We ran DFT-HSE06 on Al2NiPtTi2(11-20) surface [P-6m2] (slab thickness = 4.3 Å) and found that its calculated bandgap energy is 0.00 eV. When Al5Co6Nb [Cmmm] is calculated with DFT-PBEsol, the a is 4.068 angstrom, the unit cell dimension b is 12.19 angstrom, the unit cell dimension c is 5.714 angstrom, the density is 6.816 g/cm³, the average nearest-neighbor distance ⟨dNN⟩ is 2.468 angstrom and the shortest interatomic distance is 2.463 angstrom. When a neutral Ir-site vacancy (13-fold site) in Ir6MnTi5 [Immm] (supercell of 24 atoms) is calculated with DFT-r2SCAN, the mean density of states in a window of roughly ±0.4 eV centred on EF is 0.647 states/eV per atom, the spin polarization near the Fermi level is -19.28 %, the total magnetic moment per cell is 4.138 μB and the highest spin moment of any atom is 3.363 μB. When Fe3Pt6Mn2Ni [C2/m] is calculated with MACE-MPA-0 (machine-learned potential) (remark: not the ground state), the polycrystalline transverse sound velocity is 2.274 km/s and the θD from the mean sound velocity is 313.2 K. When a neutral In-on-Pd antisite in HfPd2In [P4/mmm] (32-atom cell) is calculated with r2SCAN+D3(BJ)-ATM+SOC, the mean density of states in a window of roughly ±0.4 eV centred on EF is 0.397 states/eV per atom. When HgNaF3(11-20) surface [R3c] (slab thickness = 8.8 Å) is calculated with DFT-PBEsol, the ionization potential (IP) is 7.16 eV. We ran mBEEF on the (100) surface of NbSe4 [P4/mcc] (11.8 Å film) (remark: doubtful: it includes the strain energy of another functional's geometry) and found that its surface energy σ is 0.11 J/m². When Ti at the vanadium position (site 1 of 2) in ZrV2MgO6 [R3] (site fraction 1/8) is calculated with DFT-r2SCAN, the total magnetic moment per cell is 15 μB and the highest spin moment of any atom is 1.918 μB. When B19 TiPt [Pmma] is calculated with DFT-PBEsol, the volume is 15.1 Å3/atom. Experiment gives TiPt (Pm-3m) a volume of 16.26 Å³/atom (diffraction). We ran DFT-HSE06 on Hf at the Y position in Ni5YB2 [Immm] (site fraction 1/4) and found that its mean density of states in a window of roughly ±0.4 eV centred on EF is 0.327 states/eV per atom. When ordered WAl0.25In0.75O4 [P-1] is calculated with AM05 (remark: doubtful: it includes the strain energy of another functional's geometry), the mixing energy relative to WAlO4 and WInO4 in the I41/a structure is 31.87 meV atom⁻¹. We ran WC on Cr3Rh4 [C2/m] (remark: doubtful: it includes the strain energy of another functional's geometry) and found that its E_form is -0.01 eV/atom. We ran PET-OMat-S (machine-learned potential) on AuRhFe2(100) surface [I4/mmm] (slab thickness = 3.8 Å) (remark: doubtful: this method may have relaxed the cell to another structure than the given one) and found that its surface energy σ is 1.80 J/m². We ran DFT-HSE06 on neutral S on the Se site in AcCsSSe [R3m] (supercell of 28 atoms) and found that its calculated widest DOS gap near the Fermi level EF is 3.538 eV and its calculated HOMO-LUMO gap is 3.538 eV. When AlZnAsSe [R3m] is calculated with HSE12s, the electron effective mass m* is 0.15 m_e. When As substituting for S (site 1 of 2) in Cu2Ga2S3Te [C2] (1 in 12) is calculated with DSH (remark: doubtful), the calculated widest DOS gap near the Fermi level EF is 0.867 eV and the total magnetic moment per cell is 1 μB.